DFT results

Formula  Symmetry  Case  Theory  Result  experiment
Mo₃N₄Ta  P6̄m2  -  DFT-PBEsol  formation energy per atom -0.77 eV per atom  -
beta-cristobalite silicon(IV) oxide  I4̄2d  -  GW (G0W0@PBE)  calculated direct band gap 9.030 eV  SiO2 (P42/mnm): optical gap 8.75 eV (single crystal, 290 K, optical absorption threshold)
zinc monoxide  F4̄3m  -  GW (G0W0@PBEsol)  calculated direct band gap 1.906 eV  band gap 3.27 eV (zinc blende)
anatase titanium(IV) oxide  I4₁/amd  2.5 GPa  DFT-PBE  electron effective mass 0.60 m_e  TiO2 (anatase, I41/amd) at ambient pressure: electron mass 1 m_e (smallest effective mass, slightly oxygen-deficient)